formula, space group, system, method, net spin moment [μ_B/atom], measured
(010) CoFe2 surface, #69, 4.0 Å film, PBEsol, 2.36, -
awaruite (FeNi3), -, -, r2SCAN, 1.31, saturation moment per atom = 1.183 μB (magnetic induction)
Co, -, "(0001) film, about 8 Å thick", PBEsol, 1.66, -
MnGe, P213, -, r2SCAN, 1.21, "saturation moment per atom = 1 μB (cubic B20 (FeSi type), ceramic, high-field magnetisation)"
Mn2BaP2, #139, -, PBE, 0.58, -
ZnCdLaDy, #216, -, LDA, 1.18, -
Ni2RbCsCl6, #187, -, rSCAN, 0.40, -
(001) Cu2Sb-type AlMnGe surface, #129, 11.7 Å film, r2SCAN, 1.00, -
CuZnCd2Ge2O8, #6, -, LDA, 0.07, -
(100) Ni3Pt surface, #12, 8.5 Å film, PBEsol, 0.64, -
(001) monoclinic Cr3S4 surface, -, 10.8 Å film, PBE, 1.11, -
NiMnCoFe, #99, -, r2SCAN, 2.37, "NiMnCoFe (fcc, Fm-3m): saturation moment per atom = 0.19 μB (as-cast, not at 0 K)"
(10-10) FeNi surface, #166, 3.6 Å film, PBEsol, 1.77, -
GdCuAl3, I4mm, "(100) surface, 6.2 Å film", PBEsol, 1.45, -
(110) SnFe3 surface, #225, 6.3 Å film, r2SCAN, 2.00, -
Fe2CoNi, Pmmm, "(110) surface, 6.2 Å film", PBEsol, 2.00, -
FeCo, -, "(110) thin film, about 10 Å thick", PBEsol, 2.23, -
NiCu, C2/m, "(100) surface, 16.2 Å film", vdW-DF-C09, 0.12, -
L10 CoPt, P4/mmm, "(110) surface, 7.5 Å film", PBEsol, 1.14, -
NiPd, #187, -, r2SCAN, 0.60, -
B19 TiAu, Pmma, "(110) surface, 4.9 Å film", PBEsol, 0.44, -
(010) CrSb2 surface, #58, 16.9 Å film, PBEsol, 0.88, -
CoCu3, Fm-3m, -, PBE, 0.39, -
(001) Co4Ru surface, #12, 10.5 Å film, r2SCAN, 1.63, -